{"formula": "Ga₂AlIn₄P₇", "sg": "Imm2", "xc": "HSE", "ΔEf [eV/atom]": -0.43}
{"formula": "Hf₆Nb₂WIn₃", "sg": "Cmmm", "xc": "HSE", "ΔEf [eV/atom]": -0.17}
{"formula": "SrLa₃Al₈", "sg": "P3m1", "xc": "GGA-PBEsol", "ΔEf [eV/atom]": -0.42}
{"formula": "Cs₄Ba₃SrAs₂Sb₂", "sg": "Fmm2", "xc": "PET-OMAD-S+D3(BJ) (machine-learned potential)", "ΔEf [eV/atom]": -0.77}
{"formula": "K2LiNbO4", "sg": "I-4", "xc": "LDA", "remark": "doubtful: it includes the strain energy of another functional's geometry", "ΔEf [eV/atom]": -2.54}
{"formula": "K₂ZnO₂", "sg": "I4/mmm", "xc": "GGA-PBEsol", "ΔEf [eV/atom]": -1.34}
{"formula": "Cs₂Al₂P₂S", "sg": "C2/m", "xc": "GGA-PBEsol", "ΔEf [eV/atom]": -0.82}
{"formula": "Ag₂HgSnS₄", "sg": "I-42m", "xc": "HSE", "ΔEf [eV/atom]": -0.31}
{"formula": "YNiGa₂Al₄", "sg": "P4/mmm", "xc": "SCAN+rVV10", "ΔEf [eV/atom]": -0.58}
{"formula": "WRu2Ir", "sg": "Ama2", "xc": "HSE", "ΔEf [eV/atom]": -0.30}
{"formula": "TiMo₂Zr₆N₃", "sg": "C2/m", "xc": "N12", "ΔEf [eV/atom]": -0.78}
{"formula": "ZrMoN", "sg": "P4/nmm", "xc": "LDA", "remark": "doubtful: it includes the strain energy of another functional's geometry", "ΔEf [eV/atom]": -1.42}
{"formula": "Ag₂ZnSnS₃Se", "sg": "P1", "xc": "PET-MAD-S 1.6 (machine-learned potential)", "ΔEf [eV/atom]": -0.50}
{"formula": "VMnAl", "sg": "I4mm", "xc": "RPA@r2SCAN", "ΔEf [eV/atom]": -0.29}
{"formula": "KTaO₃", "sg": "Cmmm", "xc": "r²SCAN", "ΔEf [eV/atom]": -2.89, "observed": "KTaO3 (perovskite, Pm-3m): formation enthalpy -1408 kJ/mol (powder, calorimetry)"}
{"formula": "Be4IrTl", "sg": "F-43m", "xc": "GGA-PBEsol", "ΔEf [eV/atom]": 0.00}
{"formula": "Sn₂Si₃C₄Ge", "sg": "P3m1", "xc": "LAK", "remark": "doubtful: it includes the strain energy of another functional's geometry", "ΔEf [eV/atom]": 0.52}
{"formula": "Ni₃In₂Ge", "sg": "P6/mmm", "xc": "LDA", "ΔEf [eV/atom]": -0.23}
{"formula": "HfZrZnGa", "sg": "I-4m2", "xc": "HSE", "ΔEf [eV/atom]": -0.37}
{"formula": "Sn₃Ge₈C", "sg": "P3m1", "xc": "GGA-PBEsol", "ΔEf [eV/atom]": 0.34}
{"formula": "InAlS₃", "sg": "Cmc2₁", "xc": "SevenNet-l3i5+D3(BJ) (machine-learned potential)", "ΔEf [eV/atom]": -0.92}
{"formula": "ZrZn3", "sg": "P63/mmc", "xc": "BLYP", "remark": "doubtful: it includes the strain energy of another functional's geometry", "ΔEf [eV/atom]": -0.29}
{"formula": "InB₃AsSb₃", "sg": "P3m1", "xc": "r2SCAN+SOC", "ΔEf [eV/atom]": 0.28}
{"formula": "Mg2Zn2S2SeTe", "sg": "Pm", "xc": "PBEsol+D3(BJ)", "ΔEf [eV/atom]": -0.94}
{"formula": "SrZnInSi₂", "sg": "Imm2", "xc": "rSCAN", "ΔEf [eV/atom]": -0.18}
{"formula": "OsNi5", "sg": "Cmmm", "xc": "LDA", "remark": "doubtful: it includes the strain energy of another functional's geometry", "ΔEf [eV/atom]": 0.08}
{"formula": "Ti₈Mo₂NiPt", "sg": "I4/mmm", "xc": "LDA", "remark": "doubtful: it includes the strain energy of another functional's geometry", "ΔEf [eV/atom]": -0.28}
{"formula": "MoNi₅", "sg": "Cmmm", "xc": "r²SCAN", "ΔEf [eV/atom]": 0.01}
{"formula": "MgCd₃S₄", "sg": "P-4m2", "xc": "PET-MAD-S 1.6 (machine-learned potential)", "ΔEf [eV/atom]": -1.04}
{"formula": "TaRh₂Al", "sg": "P4/mmm", "xc": "RPA@r2SCAN", "ΔEf [eV/atom]": -0.81}
{"formula": "Sr₃CaRuN₄", "sg": "P1", "xc": "AM05", "remark": "doubtful: it includes the strain energy of another functional's geometry", "ΔEf [eV/atom]": -0.74}
{"formula": "Co₉NiIr₂", "sg": "P-62m", "xc": "r2SCAN+rVV10", "ΔEf [eV/atom]": 0.00}